Simulation summary

DFT (PBEsol) predicts that LiCaGaP2 [I-4m2] has a second-order elastic constant C44 of -4.29 GPa.
DFT (PBE) predicts that a sheet of Ga2Se2Te has an average distance from each atom to its closest neighbor of 2.646 Å, a distance between the outermost atomic planes of 6.403 Å, a unit cell dimension a of 3.793 Å and an average Ga-site bond length (6 nearest neighbors) of 2.719 Å.
DFT (PBEsol) gives Ga2PN [Ima2, no. 46] (Ima2 order) an energy relative to the ordered P-4m2 structure of 18.26 meV per atom.
DFT (PBEsol) predicts that CeLaFe2Pb2 [P4mm, no. 99] (remark: doubtful) has a volume per atom of 23.8 Å³/atom.
WC gives cubic lanthanum orthochromite (remark: not the ground state; doubtful: it includes the strain energy of another functional's geometry) a heat of formation of -2.78 eV atom⁻¹. Experiment gives LaCrO3 (Pnma) a formation enthalpy of -3.184 eV/atom (298.15 K, from solid-state cell emf measured at 875-1175 K).
MACE-MPA-0 (machine-learned potential) predicts that wurtzite indium mononitride [P63mc, no. 186] (+1.5% biaxial strain in the (0001) plane) has a lowest zone-centre optic mode frequency (negative when imaginary) of 92.92 1/cm.
DFT-LDA gives BaYMn2O5 [P4/mmm, no. 123] (no spin) a N(E) within ~0.2 eV of EF of 1.262 states/eV per atom.
MACE-MPA-0 (machine-learned potential) gives Hf4VC5 [I4/mmm, no. 139] a Voigt–Reuss–Hill shear modulus of 182.6 GPa, an E_Hill of 446.0 GPa, a second-order elastic constant C11 of 520.6 GPa, a second-order elastic constant C12 of 153.7 GPa, a second-order elastic constant C13 of 121.1 GPa and a second-order elastic constant C33 of 567.6 GPa.
DFT (PBEsol) predicts that TaGeSi [I4mm, no. 107] has a heat of formation of -0.37 eV atom⁻¹.
DFT (PBEsol) predicts that In2AlAs3 [Imm2, no. 44] (on the lattice of In2AlP3) (remark: without LO-TO splitting) has a highest optical phonon frequency at Γ of 390 1/cm.
DFT (PBEsol) gives 10H-carborundum [P3m1, no. 156] a static k value of 10.6. When SiC (α, P63mc) is measured, the static permittivity is 9.7 (298 K, DC).
r2SCAN meta-GGA gives SrMgFeF6 [P-31c, no. 163] a largest on-site spin moment of 3.700 μB.
DFT (PBE) predicts that AlVO4 [Cmmm] (remark: doubtful: the gap is so narrow that the bands may be inverted) has an electron band mass of 0.83 m₀.
PET-OMat-S+D3(BJ) (machine-learned potential) predicts that WMo3S8 [Imm2, no. 44] (+1.5% biaxial strain in the (010) plane) has a volume per atom of 18.0 Å³/atom.
optB88-vdW predicts that YNbCu2Si4 [P4mm, no. 99] has a N(E) within ~0.2 eV of EF of 0.313 states/eV per atom.
DFT (PBE) gives Au5Ag6Al3 [P3m1, no. 156] a N(E) within ~0.4 eV of EF of 0.253 states/eV per atom.
DFT (PBEsol) predicts that InNa3O2 [Pmmm, no. 47] has a volume per atom of 17.2 Å³/atom.
DFT (PBEsol) gives Li3Mn3SbO8 [C2/m, no. 12] (+1.2% biaxial strain in the (001) plane) (remark: doubtful: the gap is so narrow that the bands may be crossed or inverted) a computed E_gap of 0.13 eV.
DFT (PBEsol) predicts that BaTi2HfO6 [P4/mmm, no. 123] has a unit cell dimension a of 3.903 Å, a length of lattice vector c of 7.652 Å, a ρ of 7.229 g/cc and an average distance from each atom to its closest neighbor of 2.063 Å.
DFT (PBEsol) predicts that SnMoO5 [Pmn21, no. 31] has an electron band mass of 1.15 m₀.
r2SCAN meta-GGA predicts that CaPdCoP2 [I-4m2] has a N(E) within ~0.4 eV of EF of 0.377 states/eV per atom and a largest on-site spin moment of 1.487 μB.
HSE06@PBE predicts that SnO2 (tin(IV) oxide) [P6222, no. 180] has a computed E_gap of 3.72 eV. Experimentally, SnO2 (P42/mnm) has a band gap of 3.5 eV (approximate).
r²SCAN+D3(BJ) predicts that Li3Ag [Fm-3m, no. 225] has a computed E_gap of 0.00 eV.
DFT-LDA predicts that CoZnO2 [P-6m2] has a computed E_gap of 0.00 eV.
MACE-MPA-0 (machine-learned potential) gives InSbO2Se2 [Cmmm, no. 65] (remark: doubtful: it relaxed to a cell whose proportions differ from the given one's by over 8%) a lowest zone-centre optic mode frequency (negative when imaginary) of 19.97 1/cm.
DFT (PBE) gives SnSi5C6 [Cm] (+0.75% uniaxial strain along [001]) an electron band mass of 0.40 m₀.
PET-OMat-S (machine-learned potential) predicts that W3MoSi8 [C2/m, no. 12] has a Voigt–Reuss–Hill shear modulus of 158.8 GPa and an E_Hill of 381.1 GPa.
DFT (PBEsol) predicts that Al5P2As2Sb [Imm2, no. 44] has an electron band mass of 0.35 m₀.
DFT (PBE) predicts that GeSb (germanium antimonide) [Fm-3m, no. 225] has a mean carrier speed at the Fermi energy of 13.97 10⁵ m/s.
HSE06@PBE predicts that a sheet of WMoO6 has a computed E_gap of 3.10 eV.
DFT (PBE) gives Li2LuInO4 [I-4m2, no. 119] a lowest zone-centre optic mode frequency (negative when imaginary) of 83.16 1/cm.
SevenNet-l3i5+D3(BJ) (machine-learned potential) predicts that Na2ZnHfO4 [C2/m, no. 12] has a Voigt–Reuss–Hill shear modulus of 55.63 GPa, an E_Hill of 143.2 GPa, a VRH Poisson's ratio of 0.287, an aggregate compressional wave velocity VP of 5.410 km/s, an isotropic aggregate VS of 2.959 km/s and an elastic Debye temperature θD of 434.4 K.